HSE06 hybrid DFT gives Ca2Cu2HfS5 [C2/m] a calculated band gap Eg of 1.0 eV. HSE06 hybrid DFT gives Mg2TaN3 [Cmc21] a calculated band gap Eg of 4.2 eV. r2SCAN meta-GGA gives BaRhO3 [C2/m] a calculated band gap Eg of 0.0 eV. r2SCANh predicts that In17Al18SiP36 [Pm] has a calculated band gap Eg of 0.0 eV. HSE06 hybrid DFT gives MgMnTi2O6 [R3] a calculated band gap Eg of 3.7 eV. HSE06 hybrid DFT gives Ruddlesden-Popper Sr3Cr2O7 a calculated band gap Eg of 0.0 eV. When Sr4Ti3O10 (I4/mmm) is measured, the band gap is 3.39 eV (film, 49.3 nm, in the basal plane, ellipsometry and reflectivity). HSE06 hybrid DFT gives Sr4Ti3O10 [I4/mmm] a calculated band gap Eg of 3.4 eV. HSE06 hybrid DFT predicts that Sn3SbTe2 [Pnma] has a calculated band gap Eg of 0.0 eV. r2SCAN meta-GGA predicts that MnFeAl [Pnma] has a calculated band gap Eg of 0.0 eV. HSE06 hybrid DFT gives Tl3BiTe [P21/m] a calculated band gap Eg of 0.0 eV. HSE06 hybrid DFT gives Y2Ti3O9 [Pnma] a calculated band gap Eg of 4.2 eV. HSE06 hybrid DFT predicts that Na4(AsO4)(OH) [Pnma] has a calculated band gap Eg of 5.5 eV.